How well do first-principles methods describe Li2MoF6 (P42/mnm)?

Lattice constant a
- calculated, DFT (PBE): 4.741 Å
- experiment: 4.686 Å (diffraction)

Lattice constant c
- calculated, DFT (PBE): 9.38 Å
- experiment: 9.191 Å (diffraction)

Volume
- calculated, DFT (PBE): 11.71 Å³/atom
- calculated, PET-OMat-S+D3(BJ) (machine-learned potential): 11.32 Å³/atom
- experiment: 11.21 Å³/atom (diffraction)